MS2 gives Heusler Mn2VAl a cell volume per atom of 12 Å³ per atom.

RPBE predicts that Na2Ta4O11 (R-3c) has a heat of formation of -2.6 eV per atom.

HSE06 predicts that clausthalite (lead selenide) (on the r2SCAN+rVV10 structure) (remark: on the structure from r²SCAN+rVV10, of the electrons alone, at long wavelengths) has a RI of 4.07 and a double refraction of 0.000. When it is measured, the refractive index is 4.59 (at 3000 nm, 298 K, reflection coefficient).

r2SCAN+D3 predicts that rock-salt sodium fluoride (Fm-3m) (remark: of the electrons alone, at long wavelengths) has a RI of 1.35 and a double refraction of 0.000. When it is measured, the refractive index is 1.326 (single crystal, at 589 nm, 298 K).

PBEsol gives Au2HfAl (Fm-3m) a cell volume per atom of 17 Å³ per atom.

optB88-vdW predicts that zinc-blende cadmium telluride has a modulus of elasticity in shear (isotropic) of 12.4 GPa, an aggregate Young's modulus of 33.4 GPa, a Poisson's ratio (polycrystalline average) of 0.351, an elastic constant C11 of 47.2 GPa, an elastic constant C12 of 32.6 GPa and an elastic constant C13 of 32.6 GPa. Measurements on it find a shear modulus of 14.2 GPa, a Young's modulus of 36.5 GPa, a Poisson's ratio of 0.41 (zincblende), a C11 of 53.5 GPa (cubic) and a C12 of 38.4 GPa (zincblende, 77 K).

vdW-DF2 predicts that alpha-manganese molybdate has a heat of formation of -2.2 eV per atom. Measurements on MnMoO4 (C2/m) find a formation enthalpy of -1190 kJ/mol (298 K, thermochemical tables).

AM05 gives Ruddlesden–Popper Sr3Ti2O7 (I4/mmm) a lattice parameter a of 3.893 angstrom and a c lattice constant of 20.254 angstrom. In the lab, it shows a = 3.9, c = 20.38 Å (Sr3Ti2O7 type).

optB88-vdW predicts that sulvanite Cu3NbS4 (P-43m) has a heat of formation of -0.7 eV per atom.

BLYP gives rock-salt LaP (Fm-3m) a cell volume per atom of 29 Å³ per atom. When it is measured, the volume is 27.34 Å³/atom (diffraction).

revPBE+D3 predicts that Ba3V4O13 (C2/c) has a heat of formation of -2.6 eV per atom.

r2SCAN gives cesium hexaiodostannate double perovskite a calculated band gap of 0.4 eV.

optB86b-vdW predicts that Cs3Bi2I6Cl3 (P-3m1) has a lattice parameter a of 8.226 angstrom and a c lattice constant of 9.953 angstrom. When Cs3Bi2I6Cl3 (P-3m1) is measured, a = 8.244, c = 10.034 Å (trigonal layered <111> halide perovskite, 300 K, synchrotron powder XRD refinement).

revTPSS gives yellow indium(I) chloride a cell volume per atom of 28 Å³ per atom. As measured, it has a volume of 29.56 Å³/atom (diffraction).

vdW-DF2 predicts that Mg2GeSe4 (Pnma) has a cell volume per atom of 26 Å³ per atom.

r2SCANh gives KY(TeO3)2 (Pnma) a cell volume per atom of 18 Å³ per atom. When it is measured, the volume is 17.39 Å³/atom (298 K, diffraction).